Computed values

Experiment gives ZnP2 (P21/c) a hole mass of 4.27 m_e (along a, exciton reflectivity and transmission spectra). Calculations on ZnP2 in Pna21, #33 with MS-PBEl (remark: doubtful) yield a direction-averaged hole mass mh (harmonic mean) of 0.431 mₑ.
With HSE, we obtain for the GaO (110) surface in Imm2, #44 (8.6 Å film) (remark: doubtful) a WF of 5.12 eV.